Calculated properties

At the PBE+D3 level, Ag8SiS6 (Pna21) (remark: it relaxed far from the starting structure) shows an energy of formation of -0.2 eV per atom.

At the r²SCAN+rVV10 level, La3Se4 (I-43d) shows a net moment of 0.0 μB per atom.

According to vdW-DF3-opt2, chrysoberyl (BeAl2O4) has a lattice constant a of 9.447 Å, a lattice constant b of 5.501 Å and a lattice constant c of 4.444 Å. In experiments on it, a = 9.396, b = 5.471, c = 4.424 Å (298 K, diffraction, on the paper's own axes).

At the HSE06, corrected for spin-orbit coupling level, Ag8SnSe6 (Pmn21) (remark: it relaxed far from the starting structure) shows a theoretical least direct gap of 0.70 eV. When it is measured, the band gap is 0.8 eV (powder, optical absorption).

According to LC-ωPBE, K3SmAs2S8 (C2/c) (on the r2SCAN+rVV10 structure) (remark: 4f levels left out) has a theoretical least direct gap of 8.02 eV. In experiments on it, the band gap is 2.2 eV (UV/vis/NIR spectroscopy).

At the revPBE+D3 level, BaLa2ZnO5 (I4/mcm) shows an electronic permittivity of 4.80.

At the PBE+U level, GaMo4S8 (F-43m) shows a net moment of 0.4 μB per atom.

At the PBE0 level, CsCl-type LuIr shows a spin moment of Ir of 0.00 μB.

According to LDA, zincblende GaN (No. 216) has a highest phonon at Γ with LO-TO splitting of 732 cm⁻¹ and a LO phonon at Γ of 732 cm⁻¹. Measurements on it find a zone-centre LO phonon of 739 cm⁻¹ (cubic, 298 K, Raman scattering).

At the revPBE+D3 level, hexagonal Sc3In (No. 194) shows a spin moment of Sc of 0.36 μB. In experiments on it, the ordered moment is 0.051 μB (for Sc, magnetisation).

At the PBE0 level, the europium zinc phosphide EuZn2P2 (No. 164) shows an energy of formation of -0.8 eV per atom.

According to HSE06+D3, LiSrBO3 (P21/c) has a theoretical least direct gap of 6.75 eV.

According to RPBE, TlSe-type TlInTe2 has a lattice constant a of 9.006 Å and a lattice constant c of 7.466 Å. As measured, it has a = 8.48, c = 7.189 Å (tetragonal TlSe-type (B37), powder, X-ray diffraction).

According to r²SCANh, NbFeSb (F-43m) has a net moment of 0.0 μB per atom.

According to HSEsol, pyrite-type RuS2 has a lattice constant a of 5.557 Å. When RuS2 (Pa-3) is measured, a = 5.6 Å (pyrite, 298 K, X-ray diffraction).

At the HSE06 level, alpha-Cr2O3 shows a static permittivity of 10. Experimentally, it has a static permittivity of 13.3.

According to PBE0, the bismuth gallium oxide Bi2Ga4O9 (No. 55) has a theoretical band gap of 5.0 eV. Experimentally, Bi2Ga4O9 (Pbam) has a band gap of 2.75 eV (powder).

At the revTPSS level, cubic BaTiO3 shows a theoretical band gap of 1.9 eV. Experiment gives BaTiO3 (Pm-3m) a band gap of 3.41 eV (thermal gap from high-temperature equilibrium conductivity (above 600 C), conductivity minimum vs PO2).

At the r²SCAN+rVV10 level, the sodium osmium oxide NaOsO3 (No. 62) shows a spin moment of Os of 1.03 μB. As measured, NaOsO3 (Pnma) has an ordered moment of 1 μB (perovskite, for Os).

At the r²SCAN0 level, rhombohedral Sb (R-3m) shows a bulk modulus of 34 GPa. In the lab, Sb (R-3m) shows a bulk modulus of 38 GPa (adiabatic, ultrasonics).

At the r²SCANh level, the calcium iridium oxide CaIrO3 (No. 63) shows a theoretical band gap of 0.9 eV. When CaIrO3 (Cmcm) is measured, the band gap is 0.34 eV (post-perovskite, resistivity).

At the MS2 level, monoclinic NaSbS2 shows an energy of formation of -0.8 eV per atom.

According to SCAN, alpha-BeH2 has a bulk modulus of 27 GPa.

According to r²SCAN+D3, the zirconium iodide ZrI3 (No. 59) has a lattice constant a of 6.639 Å, a lattice constant b of 12.729 Å and a lattice constant c of 7.355 Å. Experimentally, it has a = 6.679, b = 12.594, c = 7.292 Å (293 K, diffraction, on the paper's own axes).

According to optB86b-vdW, the mercury chromium selenide HgCr2Se4 (No. 227) has a net moment of 0.9 μB per atom. Experiment gives it a saturation moment per atom of 0.771 μB (spinel, 4 K).

According to r²SCAN+rVV10, LiFePO4 (Pnma) (remark: in its own antiferromagnetic order) has a net moment of 0.0 μB per atom. In experiments on it, the saturation moment per atom is 0.6286 μB (orthorhombic olivine, single crystal, in a saturating field, 5 K, pulsed-field magnetization).

According to r²SCANh, hauerite (MnS2) (Pa-3) has a theoretical least direct gap of 2.27 eV.

According to an optimally tuned hybrid with spin-orbit coupling, orthorhombic BaBr2 (Pnma) (on the r2SCAN+rVV10 structure) has a theoretical least direct gap of 6.69 eV.

According to BLYP, CuSe3Br (No. 53) (remark: it relaxed far from the starting structure) has a bulk modulus of 13 GPa.

According to r²SCAN+rVV10, the lead oxide PbO (No. 129) has an energy of formation of -1.3 eV per atom. Measurements on it find a formation enthalpy of -218.99 kJ/mol (red, 298 K).

According to PBE+D3, black orthorhombic CsPbI3 has a theoretical band gap of 1.8 eV.

According to HSE06+D3, the barium yttrium tantalum oxide Ba2YTaO6 (No. 225) has a theoretical least direct gap of 5.05 eV. In experiments on it, the band gap is 4.6 eV (powder, diffuse reflectance).